Simulation summary

Q: What does HSE06 hybrid DFT give for Nb substituting for Mo (next to 4 Se and 2 Te) in a sheet of Mo2VSe5Te (1 in 6)?
A: The theoretical widest band gap in the vicinity of the Fermi level is 0.631 eV, the theoretical occupied-unoccupied gap is 0.631 eV, the net spin magnetization integrated over the cell is 2 Bohr magnetons and the largest on-site spin moment is 1.296 Bohr magnetons.

Task: estimate the BEEF-vdW result for Sr_Ba (10-fold site) in BaBS3 [No. 1] (site fraction 1/6).
Answer: theoretical widest band gap in the vicinity of the Fermi level 1.952 eV and theoretical occupied-unoccupied gap 1.952 eV

Q: What does DSH give for Cs5AuO2Se [No. 123]?
A: The theoretical widest band gap in the vicinity of the Fermi level is 3.916 eV and the theoretical occupied-unoccupied gap is 3.916 eV.

Q: What does DFT-LDA give for W2S3Se [Imm2]?
A: The theoretical widest band gap in the vicinity of the Fermi level is 0.948 eV and the theoretical occupied-unoccupied gap is 0.948 eV.

Task: estimate the DD-PBE0 result for a neutral Te-on-Zn antisite in BeCdZnTe3 [P3m1] (24-atom cell) (remark: doubtful: the step to a band edge, which was taken from another method's bands, may not hold here).
Answer: theoretical widest band gap in the vicinity of the Fermi level 1.131 eV and theoretical occupied-unoccupied gap 1.131 eV

Task: estimate the r2SCAN meta-GGA result for neutral V_H (site 3 of 3) in SrMg2H6 [No. 123] (72-atom supercell).
Answer: theoretical widest band gap in the vicinity of the Fermi level 1.576 eV and theoretical occupied-unoccupied gap 1.120 eV

Q: What does HSE06 hybrid DFT give for neutral V_Cd in cadmium indium selenide [No. 121] (28-atom supercell) (remark: doubtful: the cell, or its vacuum, may be too small for this result)?
A: The theoretical widest band gap in the vicinity of the Fermi level is 0.868 eV and the theoretical occupied-unoccupied gap is 0.868 eV.
When undoped CdIn2Se4 (P-42m) is measured, the band gap is 1.55 eV (photocurrent spectral response in a photoelectrochemical cell).

Q: What does HSE06 hybrid DFT give for Rb4CuSi2O7 [No. 2]?
A: The theoretical widest band gap in the vicinity of the Fermi level is 3.656 eV, the theoretical occupied-unoccupied gap is 3.656 eV and the largest on-site spin moment is 0.687 Bohr magnetons.

Task: estimate the r2SCAN meta-GGA result for a neutral Li-on-Zn antisite (3-fold site) in LiZnBO3 [P-1] (48-atom cell).
Answer: theoretical widest band gap in the vicinity of the Fermi level 4.382 eV and theoretical occupied-unoccupied gap 0.000 eV

Q: What does HSE06 hybrid DFT give for neutral V_Ga (next to 4 P) in Ga3Al3P4As2 [No. 6] (24-atom supercell) (remark: doubtful: a missing or small moment may come from starting with too little spin, or none)?
A: The theoretical widest band gap in the vicinity of the Fermi level is 1.621 eV and the theoretical occupied-unoccupied gap is 0.000 eV.

Q: What does HSE06 hybrid DFT give for Sb2Se2Te [R-3m]?
A: The theoretical widest band gap in the vicinity of the Fermi level is 0.693 eV and the theoretical occupied-unoccupied gap is 0.693 eV.

Task: estimate the HSE06 hybrid DFT result for Sn substituting for Ga in CuGaW2O8 [C2/c] (1 in 4).
Answer: theoretical widest band gap in the vicinity of the Fermi level 1.833 eV and theoretical occupied-unoccupied gap 0.000 eV